## monoclinic GeSi2N4 [Cc], uniaxial strain ε = +0.8% along [100]
SevenNet-0+D3(BJ) (machine-learned potential) results
V/N: 10.2 Å^3/atom

## Ta3NbS8 [Pmm2]
PBEsol results
remark: doubtful
DOS within ~0.4 eV of EF: 0.623 states/eV per atom

## monoclinic RuRhCo2 [Cm], (010) biaxial strain, ε∥ = +2%, ε⊥ = 0
PBEsol results
DOS within ~0.2 eV of EF: 1.368 states/eV per atom
Fermi velocity averaged over the Fermi surface: 2.610 10⁵ m/s
DOS spin polarization near EF: -1.42 %
highest spin moment of any atom: 1.521 μB

## tetragonal RhAl2 [P4/mmm]
MACE-MPA-0 (machine-learned potential) results
V/N: 16.8 Å^3/atom

## h-BN [P63/mmc], -1.6% uniaxial strain along [1-100]
LDA results
remark: doubtful: the k-points may have missed a band edge, or a crossing of bands
computed bandgap energy: 3.45 eV
measured: unstrained BN (hexagonal, P63/mmc): band gap = 6.0 eV

## hexagonal ScGaO3 [P6_3/mmc]
PBEsol results
V/N: 10.9 Å^3/atom

## NaLiSiH6 [F-43m]
PBE results
conduction-band effective mass: 0.47 m0

## tetragonal Al2NP [P-4m2]
PBE+D3(BJ) results
V/N: 14.7 Å^3/atom

## tetragonal Ba3Fe2O5S [P4/mmm]
PBEsol results
computed bandgap energy: 0.00 eV

## trigonal FeNi5 [P-3m1], pressurized to 4 GPa
PBEsol results
DOS within ~0.2 eV of EF: 1.361 states/eV per atom
DOS spin polarization near EF: -74.36 %
highest spin moment of any atom: 2.541 μB

## tetragonal HfTiNbN3 [I4mm], uniaxial strain ε = +1% along [110]
rev-vdW-DF2 results
DOS within ~0.2 eV of EF: 0.365 states/eV per atom
energy difference ΔE with respect to the unstrained lattice: 1.818 meV atom⁻¹
uniaxial normal stress (compression negative): 5.612 GPa

## orthorhombic Ba2OI2 [Cmmm], uniaxial strain ε = -1% along [010]
PBE results
energy difference ΔE with respect to the unstrained lattice: 0.291 meV atom⁻¹
uniaxial normal stress (compression negative): -0.228 GPa

## cubic Nb6AlBi [Pm-3]
WC results
DOS within ~0.2 eV of EF: 1.289 states/eV per atom

## tetragonal RuNiCuAl [P4mm], uniaxial strain ε = -2% along [001]
r²SCAN results
DOS within ~0.2 eV of EF: 0.940 states/eV per atom
Fermi velocity averaged over the Fermi surface: 2.705 10⁵ m/s

## rhombohedral SnZnTe2 [R-3m], pressurized to 4 GPa
RPBE results
V/N: 27.0 Å^3/atom

## trigonal KAuSeO6 [P312]
MS2 results
remark: doubtful
orientationally averaged effective hole mass (harmonic average): 3.274 m0

## trigonal Hf2Ta2TiSe10 [P3m1], +1% biaxial strain parallel to (0001)
PBE+D3(BJ) results
(0001) out-of-plane strain: -0.455 %

## vanadium(IV) oxide(R)
HSE03 results
highest spin moment of any atom: 1.035 μB

## nickel (Ni)
PBE results
V/N: 10.9 Å^3/atom
measured: volume = 10.94 Å³/atom (293 K, diffraction)

## orthorhombic Ta3Nb3Ga2 [Pmm2], uniaxial strain ε = -1% along [100]
PET-OMAD-S (machine-learned potential) results
energy difference ΔE with respect to the unstrained lattice: 1.356 meV atom⁻¹
uniaxial normal stress (compression negative): -2.571 GPa

## orthorhombic Si3CGe2 [Imm2], uniaxial strain ε = -2% along [010]
GFN1-xTB (tight binding) results
V/N: 18.1 Å^3/atom

## orthorhombic silicon(IV) selenide
r²SCAN+D3(BJ) results
remark: without LO-TO splitting
highest Γ-point phonon frequency: 508 cm⁻¹
measured: highest zone-centre phonon = 515 cm⁻¹ (bulk chain structure of edge-sharing tetrahedra, Raman)

## monoclinic AuGaSSe [Cm], +0.5% biaxial strain parallel to (001)
PBE+D3(BJ) results
remark: doubtful
DOS within ~0.2 eV of EF: 0.227 states/eV per atom

## CuAu-ordered Ga2AsSb [P-4m2]
PET-OMat-S (machine-learned potential) results
bulk modulus B: 51 GPa

## trigonal MgGeNP [P3m1], +2% axial strain along [11-20] at fixed cross-section
PBEsol results
conduction-band effective mass: 0.29 m0

## cubic Fe3Rh [Fm-3m], using the Fe3Al cell parameters
PBEsol results
average nearest-neighbor distance: 2.452 angstrom
average nearest-neighbor distance at the 8-coordinate Rh site: 2.452 angstrom

## tetragonal ScAlN2 [P4/mmm], pressurized to 9 GPa
PBE results
remark: doubtful
low-frequency dielectric constant: 58.9

## 3R-gallium monoselenide
optB88-vdW results
computed lowest direct bandgap: 0.503 eV
measured: band gap = 2.1 eV (Photoluminescence)

## CdGeN2 [P21/c]
PBE results
remark: doubtful
orientationally averaged effective hole mass (harmonic average): 1.383 m0

## rhombohedral MgCa2Zn2O5 [R3m]
PBE results
V/N: 14.5 Å^3/atom

## trigonal YGa2Al3N6 [P3m1]
LDA results
computed lowest direct bandgap: 2.361 eV

## titanium aluminium carbide 312 MAX phase, -0.5% biaxial strain parallel to (0001)
PBEsol results
DOS within ~0.4 eV of EF: 0.323 states/eV per atom
energy difference ΔE with respect to the unstrained lattice: 0.845 meV atom⁻¹
mean in-plane stress σ∥ (positive = tensile): -2.124 GPa